According to vdW-DF-C09, BaMgF4 (barium magnesium fluoride) [#36] (remark: doubtful: it includes the strain energy of another functional's geometry) has a formation energy of -3.9 eV per atom. At the optB88-vdW level, Pb3SnSeTe3 [P4/mmm] shows a formation energy of -0.5 eV per atom. At the r2SCAN+SOC level, MgZn3Se3Te [#160] (remark: doubtful: it includes the strain energy of another functional's geometry) shows a formation energy of -0.9 eV per atom. According to DFT (PBEsol), Ba2As2O7 (barium pyroarsenate) [#74] has a formation energy of -1.9 eV per atom. At the r2SCAN meta-GGA level, V2IrCu [#123] shows a formation energy of -0.2 eV per atom. According to HSE06 hybrid DFT, Co2FeAl [P4/mmm] has a formation energy of -0.5 eV per atom. When Co2FeAl (alloy, Pm-3m) is measured, the formation enthalpy is -0.2332 eV/atom (298 K, high-temperature direct synthesis calorimetry). According to r2SCAN+SOC, Cu2SnS3 (dicopper tin trisulfide) [#44] (remark: doubtful: it includes the strain energy of another functional's geometry) has a formation energy of -0.4 eV per atom. When Cu2SnS3 (phase not stated) is measured, the formation enthalpy is -263.79 kJ/mol (298 K, from measured reaction enthalpy plus reference data). According to PET-OMat-S (machine-learned potential), Li2CdSiSe3Te [#8] has a formation energy of -0.8 eV per atom. At the HSE06 hybrid DFT level, Ag2Ge4Sb5As [Cm] shows a formation energy of 0.1 eV per atom. At the SOGGA11 level, YNiP2 [#119] shows a formation energy of -1.2 eV per atom. At the PET-OMat-S (machine-learned potential) level, A15 Mo3Al [#223] shows a formation energy of -0.2 eV per atom. At the r2SCAN meta-GGA level, Cd3Be2Se2Te3 [#160] shows a formation energy of -0.5 eV per atom. According to optB86b-vdW, Mn6ZnGaSn4 [P6/mmm] (remark: doubtful: it includes the strain energy of another functional's geometry) has a formation energy of 0.1 eV per atom. According to HSE06 hybrid DFT, FrScO2 [#194] has a formation energy of -2.5 eV per atom. At the mBEEF level, Mg2AuCu3 [#166] shows a formation energy of -0.3 eV per atom. According to DFT (PBEsol), Ca2PBr [#166] has a formation energy of -1.6 eV per atom. At the mBEEF level, Sr2Ca4TeSe5 [C2/m] (remark: doubtful: it includes the strain energy of another functional's geometry) shows a formation energy of -2.2 eV per atom. At the BEEF-vdW level, Cs4Cu3Ag [#25] shows a formation energy of 0.1 eV per atom. According to DFT-LDA, OsBiSb [#31] (remark: doubtful: it includes the strain energy of another functional's geometry) has a formation energy of 0.2 eV per atom. At the DFT (PBEsol) level, Ir2Si3 [#194] shows a formation energy of -0.6 eV per atom. At the r2SCAN meta-GGA level, ordered Rb0.5K1.5O [#115] shows a formation energy of -1.2 eV per atom. According to vdW-DF, BaMg2AgIn [#107] has a formation energy of -0.3 eV per atom. At the PET-MAD-S 1.6 (machine-learned potential) level, Zn2SnGeP4 [#82] shows a formation energy of -0.3 eV per atom. At the r2SCAN meta-GGA level, Rb2CaCl2Br2 [I4/mmm] shows a formation energy of -2.4 eV per atom.